First-principles data

According to DFT (LDA), GeSi11 (R3) (remark: doubtful) has a mean electronic relative permittivity of 13.57.
At the DFT (PBE) level, Al3 In1 Sb4 (Pmm2, #25) (-1.5% (100) biaxial strain) (remark: doubtful) shows a mean electronic relative permittivity of 13.95 and a long-wavelength refractive index (mean over directions) of 3.735.
At the DFT (r2SCAN) level, Ge5 N8 Sn1 (Pm, #6) shows a mean electronic relative permittivity of 5.193.
At the DFT (PBEsol) level, HfTiO4 (I-4m2) shows a mean electronic relative permittivity of 5.412, a long-wavelength refractive index (mean over directions) of 2.326 and a birefringence (extraordinary less ordinary index) of -0.143. Measurements on HfTiO4 (orthorhombic, Pbcn) find a refractive index of 2.08 (film, at 550 nm, as deposited, XPS Hf:Ti 0.48:0.52).
According to DFT (PBE), Cd2 S1 Se1 (Pmn2_1, #31) (+0.5% (001) biaxial strain) (remark: doubtful) has a mean electronic relative permittivity of 7.494 and a long-wavelength refractive index (mean over directions) of 2.737. Measurements on Cd2 S1 Se1 (alloy, P63mc) find a refractive index of 2.35 (film, transmission).
According to PBE+D3(BJ), Mo1 S4 W1 (P-6m2, #187) (+3% (0001) biaxial strain) (remark: doubtful) has a mean electronic relative permittivity of 12.69.
According to DFT (PBEsol), wurtzite CdS (P6_3mc, #186) (under an applied pressure of 4 GPa) (remark: doubtful) has a mean electronic relative permittivity of 6.207 and a long-wavelength refractive index (mean over directions) of 2.491. As measured, CdS (P63mc) at ambient pressure has an electronic permittivity of 5.26 and a refractive index of 2.44 (single crystal, at 633 nm, light polarisation listed as parallel, [100] acoustic wave).
At the PBE+D3(BJ) level, Li2ClF (P4/mmm) shows a mean electronic relative permittivity of 2.529, a long-wavelength refractive index (mean over directions) of 1.590 and a birefringence (extraordinary less ordinary index) of -0.038.
According to r2SCAN+D3(BJ), zinc blende AlP has a mean electronic relative permittivity of 7.344, a long-wavelength refractive index (mean over directions) of 2.710 and a birefringence (extraordinary less ordinary index) of 0.000. Experiment gives it an electronic permittivity of 7.54 and a refractive index of 3.03 (near the band-gap wavelength).
At the DFT (PBE) level, Ga1 In1 Se4 Tl2 (I-42m, #121) (uniaxially strained by +3% along [001]) (remark: doubtful) shows a mean electronic relative permittivity of 8.960 and a long-wavelength refractive index (mean over directions) of 2.993.
At the DFT (PBE) level, marcasite-type OsP2 (uniaxial ε_[010] = +1.6%, ε⊥ = 0) (remark: doubtful) shows a mean electronic relative permittivity of 18.26 and a long-wavelength refractive index (mean over directions) of 4.273.
According to DFT (PBE), tetragonal BaTiO3 (P4mm) (-0.75% biaxial strain in the (001) plane) has a mean electronic relative permittivity of 5.728, a long-wavelength refractive index (mean over directions) of 2.393 and a birefringence (extraordinary less ordinary index) of -0.232. In experiments on unstrained BaTiO3 (P4mm), the refractive index is 2.4 (average) and the size of the birefringence is 0.07 (single crystal). In experiments on unstrained BaTiO3 (tetragonal perovskite, P4mm), the electronic permittivity is 5.3 (single crystal, ellipsometry).
At the DFT (PBEsol) level, N2 Sr2 Zn1 (I4/mmm, #139) (-1% (100) biaxial strain) (remark: doubtful) shows a mean electronic relative permittivity of 6.560 and a long-wavelength refractive index (mean over directions) of 2.561.
At the PBE+D3(BJ) level, Ca3 Cd1 O4 (Cmmm, #65) shows a mean electronic relative permittivity of 4.221 and a long-wavelength refractive index (mean over directions) of 2.054.
At the DFT (PBE) level, Mg1 O6 Sr2 W1 (I4/m, #87) shows a mean electronic relative permittivity of 4.341, a long-wavelength refractive index (mean over directions) of 2.083 and a birefringence (extraordinary less ordinary index) of 0.014.
According to DFT (PBEsol), zinc-blende GaP (F-43m) has a mean electronic relative permittivity of 10.64, a long-wavelength refractive index (mean over directions) of 3.261 and a birefringence (extraordinary less ordinary index) of 0.000. When it is measured, the electronic permittivity is 9.1 (cubic) and the refractive index is 3.31 (visible).
According to DFT (PBEsol), cinnabar-type HgTe (+1% (0001) biaxial strain) (remark: doubtful) has a mean electronic relative permittivity of 13.90 and a long-wavelength refractive index (mean over directions) of 3.728. Experiment gives unstrained HgTe (F-43m) a refractive index of 3.7. Experiment gives unstrained HgTe (zincblende, F-43m) an electronic permittivity of 14.
At the DFT (PBE) level, rock-salt NaCl (Fm-3m) shows a mean electronic relative permittivity of 2.485, a long-wavelength refractive index (mean over directions) of 1.576 and a birefringence (extraordinary less ordinary index) of 0.000. Experimentally, it has an electronic permittivity of 2.25 (cubic) and a refractive index of 1.54 (visible).
According to DFT (PBEsol), rock-salt AgCl (Fm-3m) (on the lattice of NaCl) has a mean electronic relative permittivity of 5.178, a long-wavelength refractive index (mean over directions) of 2.275 and a birefringence (extraordinary less ordinary index) of 0.000. When unstrained AgCl (Fm-3m) is measured, the refractive index is 1.9803 (at 10000 nm, 297.05 K). When unstrained AgCl (NaCl type, Fm-3m) is measured, the electronic permittivity is 4 (infrared reflectivity oscillator fit).
At the PBE+D4+U level, Mg1 O3 Si1 (Ibam, #72) shows a mean electronic relative permittivity of 2.362 and a long-wavelength refractive index (mean over directions) of 1.537. In the lab, Mg1 O3 Si1 (Pbca) shows an electronic permittivity of 2.69 (along b, 60 K, polarised infrared reflectance). In the lab, Mg1 O3 Si1 (clinoenstatite, P21/c) shows a refractive index of 1.66 (at 589 nm).
According to DFT (PBE), Na3OCl (Pm-3m) (+2% biaxial strain in the (001) plane, other dimensions held) has a mean electronic relative permittivity of 2.881, a long-wavelength refractive index (mean over directions) of 1.697 and a birefringence (extraordinary less ordinary index) of -0.005.
According to DFT (PBEsol), spinel Hf3N4 (remark: doubtful) has a mean electronic relative permittivity of 9.433 and a long-wavelength refractive index (mean over directions) of 3.071.
According to DFT (PBEsol), chalcopyrite CuAlSe2 (remark: doubtful) has a mean electronic relative permittivity of 8.315 and a long-wavelength refractive index (mean over directions) of 2.884. When it is measured, the electronic permittivity is 6.3 (chalcopyrite, from refractive index squared) and the refractive index is 2.6 (chalcopyrite).
According to DFT (PBEsol), InSc2BN4 (Cm) (remark: doubtful) has a mean electronic relative permittivity of 8.193 and a long-wavelength refractive index (mean over directions) of 2.862.
At the DFT (PBEsol) level, As2 Hg1 Na4 (R-3m, #166) (remark: doubtful) shows a mean electronic relative permittivity of 6.943 and a long-wavelength refractive index (mean over directions) of 2.635.
According to DFT (PBEsol), Cd1 S2 Zn1 (P3m1, #156) (remark: doubtful: the k-mesh, or the interpolation on it, may be too coarse) has a mean electronic relative permittivity of 6.234.
According to DFT (r2SCAN), Cu3 Nb1 S4 (P-43m, #215) (lattice fixed to that of Cu3VS4) has a mean electronic relative permittivity of 6.744, a long-wavelength refractive index (mean over directions) of 2.597 and a birefringence (extraordinary less ordinary index) of 0.000.
According to DFT (PBEsol), Cs2PtC2 (P-3m1) (remark: doubtful) has a mean electronic relative permittivity of 7.800 and a long-wavelength refractive index (mean over directions) of 2.793.
According to DFT (PBE), CdHgZn2S4 (P3m1) (at 4 GPa) (remark: doubtful) has a mean electronic relative permittivity of 6.952 and a long-wavelength refractive index (mean over directions) of 2.637.
At the DFT (PBEsol) level, Mg1 O3 Zn2 (P3m1, #156) (remark: doubtful) shows a mean electronic relative permittivity of 4.349 and a long-wavelength refractive index (mean over directions) of 2.085.
According to DFT (PBE), Li3As (P63/mmc) (on the lattice of Li3Sb) (remark: doubtful) has a mean electronic relative permittivity of 8.141 and a long-wavelength refractive index (mean over directions) of 2.853.
According to DFT (PBEsol), SnWO5 (Pm) (remark: doubtful) has a mean electronic relative permittivity of 5.811.